DFT results

Calculations on Ca2InO3F (space group No. 129) with HSE yield a calculated lowest direct bandgap of 4.689 eV.
With evGW@r2SCAN, we obtain for NaAgF2 (space group No. 11) ([100] axis strained by +2%, remaining dimensions unchanged) a calculated lowest direct bandgap of 4.961 eV.
Calculations on K2TlAsCl6 (space group R3) (+1.6% biaxial strain in the (11-20) plane) with rSCAN (remark: doubtful: the cells may differ in a second way, such as a distortion that only some of them made, so their differences needn't come from the stated change) yield a calculated lowest direct bandgap of 2.743 eV.
With GW (G₀W₀@HSE06), we obtain for SnGe3S4 (space group No. 6) (under biaxial strain of +2.4% in the (001) plane) a calculated lowest direct bandgap of 2.094 eV. In experiments on Ge0.75Sn0.25S (Pnma), the smallest direct gap is 1.43 eV (nanostructure, diffuse reflectance).
With HSE, we obtain for HgZn3SeTe3 (space group Pmm2) a calculated lowest direct bandgap of 1.222 eV.
Calculations on Ba2RhVO6 (space group No. 225) with r²SCAN yield a calculated lowest direct bandgap of 0.596 eV.
With HSE, we obtain for Al4P2AsSb (space group Amm2) (-0.75% biaxial strain in the (001) plane) a calculated lowest direct bandgap of 1.281 eV.
With revM11, we obtain for cesium sulfide (space group No. 225) a calculated lowest direct bandgap of 6.733 eV.
Calculations on Ga2O3 (space group Pbcn) with DD-r2SCANH yield a calculated lowest direct bandgap of 5.473 eV. In experiments on Ga2O3 (β, C2/m), the smallest direct gap is 4.9 eV (ARPES).
With HSE, we obtain for Mn2GeSe4 (space group No. 65) (remark: not the ground state; doubtful) a calculated lowest direct bandgap of 0.839 eV.
Calculations on Mg2Zn3S3Te2 (space group R3m) (-1% uniaxial strain along [1-100]) with AM05 yield a calculated lowest direct bandgap of 0.700 eV.
With GGA-PBEsol, we obtain for γ-Sr2GeSe4 ((001) biaxial strain, ε∥ = -2.25%, ε⊥ = 0) a calculated lowest direct bandgap of 1.558 eV. As measured, unstrained Sr2GeSe4 (Ama2) has a band gap of 2.0 eV (optical).
Calculations on AgRhS2 (space group No. 164) (with the lattice vectors of NaRhS2) with r2SCANh yield a calculated lowest direct bandgap of 1.256 eV.
Calculations on YAP (yttrium orthoaluminate) (under biaxial strain of -0.8% in the (001) plane) with HSE yield a calculated lowest direct bandgap of 7.312 eV.
Calculations on Mg4ZnCdS6 (space group C2/m) (at 5 GPa) with HSE yield a calculated lowest direct bandgap of 2.746 eV.
Calculations on MgGa2SiN4 (space group I-42m) with evGW@r2SCAN yield a calculated lowest direct bandgap of 5.112 eV.
With r²SCAN, we obtain for half-Heusler TaPtGa a calculated lowest direct bandgap of 1.272 eV.
With HSE, we obtain for SnSe2 (space group I-42d) (-3% uniaxial strain along [110]) a calculated lowest direct bandgap of 2.268 eV, an E_strained − E_unstrained of 0.969 meV atom⁻¹ and a uniaxial stress (+ tensile, − compressive) of -0.309 GPa. When unstrained SnSe2 (P-3m1) is measured, the smallest direct gap is 1.62 eV (optical measurement).
Calculations on Pb2CdSn2S5 (space group R-3m) (+0.75% biaxial strain in the (0001) plane) with r2SCANh yield a calculated lowest direct bandgap of 0.793 eV, an E_strained − E_unstrained of 0.799 meV atom⁻¹ and an average in-plane stress (tensile positive) of 0.696 GPa.
Calculations on HfZrSe4 (space group No. 12) with HISS yield a calculated lowest direct bandgap of 1.361 eV.
With rSCAN, we obtain for Al2GaB2P5 (space group No. 8) a calculated lowest direct bandgap of 0.757 eV.
With r²SCAN, we obtain for K2RbBiF6 (space group No. 146) (under biaxial strain of +1% in the (11-20) plane) a calculated lowest direct bandgap of 5.345 eV.
Calculations on CaPb2F6 (space group No. 71) (with the lattice vectors of SrPb2F6) with HSE yield a calculated lowest direct bandgap of 6.156 eV.
With GGA-PBEsol, we obtain for Cd2SSe (space group No. 122) a calculated lowest direct bandgap of 0.679 eV.
Calculations on La2Ga2AlAs5 (space group I-4m2) (on the lattice of In2Ga2AlAs5) with HISS yield a calculated lowest direct bandgap of 0.999 eV.
With BLYP, we obtain for HfSi5C6 (space group No. 146) a calculated lowest direct bandgap of 2.347 eV.
With GW (G₀W₀@HSE06), we obtain for Cu2ZnSnS3Se (space group P1) (+2% uniaxial strain along [010], other dimensions held) a calculated lowest direct bandgap of 0.966 eV.
Calculations on HgPb2I4 (space group No. 12) with r²SCAN yield a calculated lowest direct bandgap of 2.441 eV.
Calculations on 2H-molybdenum ditelluride ([1-100] axis strained by -1.5%, remaining dimensions unchanged) with TASK yield a calculated lowest direct bandgap of 1.197 eV. As measured, unstrained MoTe2 (P63/mmc) has a smallest direct gap of 1.06 eV (spectroscopic ellipsometry).
Calculations on SnCdTe2 (space group P3m1) with r²SCAN yield a calculated lowest direct bandgap of 0.301 eV.
With HSE06+D3(BJ), we obtain for CdI2-type hafnium disulfide (under biaxial strain of +0.5% in the (0001) plane) a calculated lowest direct bandgap of 2.642 eV, an E_strained − E_unstrained of 0.505 meV atom⁻¹ and an average in-plane stress (tensile positive) of 0.924 GPa.
With rev-vdW-DF2, we obtain for TeO2 (space group P212121) a calculated lowest direct bandgap of 2.987 eV. Experimentally, TeO2 (alpha-TeO2 (paratellurite), P41212) has a smallest direct gap of 3.79 eV (powder, diffuse reflectance spectroscopy).